| Crystal | Space group | Case | Theory | Remark | Result | experiment |
|---|---|---|---|---|---|---|
| Ba4Te3O | Pm-3m | - | GW (G0W0@r²SCAN) | - | calculated bandgap 1.5 eV | - |
| RbMgN3O6 | R3 | - | MACE-MPA-0 (machine-learned potential) | - | ΔEf -1.0 eV/atom | - |
| Hf2InO | R3m | - | DFT-PBEsol | - | average volume per atom 16 Å3/atom | - |
| ordered Mg0.5Zn0.5O | P4/mmm | - | GW (G0W0@r²SCAN) | - | calculated bandgap 3.9 eV | Mg0.5Zn0.5O (alloy, P63mc): band gap 4.5 eV (film) |
| Nb5Pd | Cmmm | +2% biaxial strain in the (010) plane | r²SCAN+D3(BJ) | - | DOS within ~0.2 eV of EF 0.830 states/eV per atom; strain-induced change in total energy 10.96 meV per atom; average of the two in-plane principal stresses (tension taken as positive) 5.008 GPa | - |
| YAgTe2 | C2/m | - | r²SCANh | - | calculated bandgap 1.4 eV | - |
| WCrSi2C4 | P3m1 | fixed WMoSi2C4 cell | DFT-HSE06 | - | calculated bandgap 0.0 eV | - |
| Ge2PtSe2S4 | Cm | - | r²SCAN+rVV10 | - | average volume per atom 21 Å3/atom | - |
| RbNaTeCl6 | P312 | ε = -3.6% along [1-100], all other strain components zero | DFT-HSE06 | - | calculated Eg (direct) 3.959 eV | - |
| MgZn6Te7 | R3m | - | DFT-HSE06 | - | calculated Eg (direct) 2.274 eV | - |
| Ru7Pt | P-6m2 | - | HSEsol+SOC | - | DOS within ~0.2 eV of EF 0.690 states/eV per atom | - |
| KAuO2 (potassium aurate) | C2/m | - | SevenNet-l3i5+D3(BJ) (machine-learned potential) | - | ΔEf -0.8 eV/atom | - |
| Ti3AlCN | P-3m1 | - | PET-OMAD-S (machine-learned potential) | - | Hill-averaged shear modulus GH 114.9 GPa; modulus of elasticity (Hill average) 277.9 GPa; stiffness matrix element C11 313.7 GPa; stiffness matrix element C12 87.69 GPa; stiffness matrix element C13 86.78 GPa; stiffness matrix element C33 285.9 GPa | Ti3AlCN (312 MAX phase, P63/mmc): Young's modulus 330 GPa; Ti3AlCN (phase not stated): shear modulus 137 GPa (polycrystal, un-annealed, ultrasound) |
| MgSnAsSb | R3m | - | BEEF-vdW | - | average volume per atom 32 Å3/atom | - |
| cubic hafnium(IV) nitride | I-43d | - | HISS | - | calculated bandgap 2.4 eV | band gap 2.05 eV (soft X-ray absorption and emission spectroscopy) |
| Mg4Cl3FAt4 | I-42m | - | WC | - | calculated Eg (direct) 1.690 eV | - |
| SrAl2Te4 | P4/nbm | - | MACE-MPA-0+D3(BJ) (machine-learned potential) | - | average volume per atom 32 Å3/atom | - |
| Ta3Ir4Cu | Pmmm | - | DFT-r2SCAN | - | DOS within ~0.2 eV of EF 0.746 states/eV per atom | - |
| ScHf2Rh3 | P4/mmm | - | DFT-HSE06 | - | DOS within ~0.2 eV of EF 0.556 states/eV per atom | - |
| B2 NiMn | Pm-3m | +4.5% uniaxial strain along [111] | r²SCAN-L | - | DOS within ~0.2 eV of EF 0.708 states/eV per atom; average vF 3.476 10⁵ m/s; DOS spin polarization near EF -53.86 %; largest local spin magnetic moment μ_spin 3.734 Bohr magnetons; strain-induced change in total energy 16.72 meV per atom; applied uniaxial stress (σ > 0 for tension) 9.794 GPa | - |
| rhombohedral Al4C3 | R-3m | +3.6% shear strain between [0001] and [11-20] | DFT-r2SCAN | without LO-TO splitting | highest-frequency Γ mode without LO–TO splitting 883 cm^-1 | Al4C3 (R-3m): highest zone-centre phonon 864 cm⁻¹ (the highest of six Raman-active modes, at room temperature, by Raman spectroscopy, on a powder) |
| BiTeF | P6_3mc | - | DFT (LDA) | doubtful | average electron effective mass 0.27 m0 | - |
| ZnTe (zinc telluride) | - | - | revTPSS | - | average volume per atom 28 Å3/atom | volume 28.22 Å³/atom (diffraction) |
| MgCu2SiS4 | I-42m | +2.25% biaxial (001) strain at constant perpendicular cell length | DFT (LDA) | - | strain-induced change in total energy 10.54 meV per atom; average of the two in-plane principal stresses (tension taken as positive) 4.181 GPa | - |